DFT results

When orthorhombic AgAu2 [Immm] ((001) biaxial strain, ε = -4.5%) is calculated with EAM (force field) (remark: without LO-TO splitting), the highest phonon wavenumber at q = 0 (without LO–TO splitting) is 144 cm⁻¹. When CsCl (Pm-3m) is measured, the highest zone-centre phonon is 101 cm⁻¹ (film, far-infrared transmission). We ran PBEsol on B1 CsCl (+1% [111] uniaxial strain, lateral dimensions fixed) (remark: without LO-TO splitting) and found that its highest phonon wavenumber at q = 0 (without LO–TO splitting) is 96 cm⁻¹.